| compound | symmetry | lab value | theory | remark | result |
|---|---|---|---|---|---|
| orthorhombic CsPbBr3 | Pnma | volume = 39.66 Å³/atom (293 K, diffraction) | PBEsol | - | volume per atom 36.7 Å3/atom |
| Sr2HfTiO6 | I4/m | - | PBE | - | largest normal-mode wavenumber at the simulation cell's Brillouin-zone center 796.2 cm^-1 |
| MoSSe | P3m1 | MoSSe (P3m1): a = 3.25 Å (film, 1 layer, 13 K, STM height profile) | r²SCAN+D3(BJ) | - | lattice parameter a 3.234 angstrom; lattice constant c 25.36 angstrom; density ρ 5.987 g/cm^3; average nearest-neighbor distance 2.445 angstrom; mean interlayer distance 6.339 angstrom |
| NaBi3 | P6_3/mmc | - | PBE+D3(BJ) | - | density of states within about 0.2 eV of the Fermi energy 0.470 states/eV per atom |
| ordered HgS0.8Se0.2 | I-4m2 | - | Stillinger-Weber (force field) | - | volume per atom 25.7 Å3/atom |
| Mg2Zn3S5 | R3m | - | r²SCAN | doubtful: it includes the strain energy of another functional's geometry | formation enthalpy -1.25 eV/atom |
| Lu4SO5 | C2 | - | PBEsol | - | formation enthalpy -3.24 eV/atom |
| Zn3SSeTe | P3m1 | - | Stillinger-Weber (force field) | - | bulk modulus K 91 GPa |